DFT results

When Ca3H2Sn in Cmcm, orthorhombic is calculated with r²SCAN, the volume is 22 A^3/atom. In the lab, it shows a volume of 21.93 Å³/atom (296 K, diffraction).
We ran r2SCAN, for the best-conducting or the mean polarisation on Ag2Li2Mg4Si3 in Immm, orthorhombic (remark: above a zero of ε1 at 0.36 eV that is too damped to count) and found that its lowest plasmon resonance energy (max-conductivity or avg. polarization) is 13.27 eV.
When Ca2Sr in I4/mmm, tetragonal is calculated with r²SCAN, the calculated band-gap energy is 0.0 eV.
We ran HSE06 on Bi(CN2)F in Pmmm and found that its volume is 19 A^3/atom.
When NaO4Tl2V in Imm2, orthorhombic is calculated with r²SCAN, the hole effective mass in the heaviest direction is 3.57 m₀, the vertical energy spacing from the valence band edge to the next band below is 0.99 eV, the minimum energy separation to the next conduction band for states near the CBM is 0.54 eV and the minimum splitting between the top two valence bands near the VBM is 0.83 eV.
We ran HSE06+D3 on wurtzite GaSb in P63mc and found that its net spin moment is 0.0 Bohr magnetons per atom.
We ran r²SCAN on CoFeMn2Ni in Cmcm, orthorhombic and found that its ρ is 7.60 g/cm³, its atomisation energy per atom is 4.26 eV/atom and its DOS at the Fermi level is 0.57 per eV per atom.
When stibiotantalite (O4SbTa) is calculated with r²SCAN, the electron effective mass is 1.43 m₀.
When cadmium(II) iodide in Pmma, orthorhombic is calculated with optB86b-vdW, the E_form is -0.5 eV/atom. As measured, CdI2 (phase not stated) has a formation enthalpy of -48 kcal/mol (298 K).
When Mo4O11Br2 in C2 is calculated with r2SCAN+rVV10, the ρ is 4.23 g/cm³, the decomposition energy (negative if stable) is 21 meV atom⁻¹ and the atomisation energy per atom is 5.31 eV/atom.
When F6LaPbTl in P3, trigonal is calculated with PBEsol, the net spin moment is 0.0 Bohr magnetons per atom.
We ran r²SCAN on rubidium hexafluoroantimonate in R-3, rhombohedral and found that its calculated band-gap energy is 6.3 eV.